Calculated properties

| Compound | Symmetry | Method | Volume [A^3/atom] | experiment |
|---|---|---|---|---|
| Rb2PaI4Br2 | C2/m | r2SCAN+rVV10 | 41.8 | - |
| Zr2MnCoIr2Al2 | P-4m2, no. 115 | r²SCAN | 15.6 | - |
| CaMg3Au | P21/m, no. 11 | r²SCAN | 23.9 | - |
| ScZr2TaO | P4/mmm, no. 123 | r²SCAN | 17.6 | - |
| KLi2ReBr8 | P-1, no. 2 | r2SCAN+rVV10 | 28.0 | - |
| Tl2PrSmS4 | P2/m | r2SCAN+rVV10 | 27.5 | - |
| AgNi(SO4)F | P-1, no. 2 | r2SCAN+U | 11.8 | - |
| ThPu2C2 | R-3m, no. 166 | r²SCAN | 21.8 | - |
| GdTcRhSi2 | I-4m2, no. 119 | r²SCAN | 17.0 | - |
| Cs3EuSb2O6 | P-3m1, no. 164 | r²SCAN | 22.8 | - |
| LaAu5 | P6/mmm, no. 191 | r²SCAN | 21.1 | - |
| Hf4C2BiP | P-6m2, no. 187 | r²SCAN | 16.6 | - |
| Cr2FeGe | Ama2, no. 40 | r²SCAN | 13.2 | - |
| SbTe3 | C2/m, no. 12 | r2SCAN+rVV10 | 31.2 | - |
| KSrF4 | I41/amd, no. 141 | r²SCAN | 17.2 | - |
| Li2GaBS4 | I-4, no. 82 | r²SCAN | 17.4 | - |
| CrTi6S12 | C2/m, no. 12 | r²SCAN | 18.6 | - |
| MgNiP2O7 | P21/c, no. 14 | r2SCAN+U | 10.8 | - |
| RbB3O5 | P212121, no. 19 | r²SCAN | 12.8 | volume 12.75 Å³/atom (diffraction) |
| Na2RhNpSe4 | P2/m, no. 10 | r²SCAN | 23.2 | - |
| Y2Rh3Al9 | C2/c, no. 15 | r²SCAN | 16.6 | - |
| CrRh2Pt3 | Fddd, no. 70 | r²SCAN | 14.5 | - |
| Sc4V2Sn3C3 | C2/c, no. 15 | r²SCAN | 16.3 | - |
| Na2Co2B12O21 | C2/c, no. 15 | r2SCAN+U | 10.0 | volume 9.98 Å³/atom (295 K, diffraction) |
| K3La2NdTe6 | C2/m, no. 12 | r2SCAN+rVV10 | 37.9 | - |
| Cu2NpSb2O4Se2 | C2/m, no. 12 | r²SCAN | 16.4 | - |
| V4O5F7 | P1, no. 1 | r2SCAN+U | 12.4 | - |
| RhRuO4 | P21/c, no. 14 | r²SCAN | 10.4 | - |
| C10H6CdN12 | I41/amd, no. 141 | r2SCAN+rVV10 | 11.7 | - |
| CaRh2Ga2 | P4/nmm, no. 129 | r²SCAN | 18.1 | - |
| CaSeF6 | R-3, no. 148 | r²SCAN | 15.4 | - |
| SrGa4Sn4 | P42/nmc, no. 137 | r²SCAN | 24.9 | - |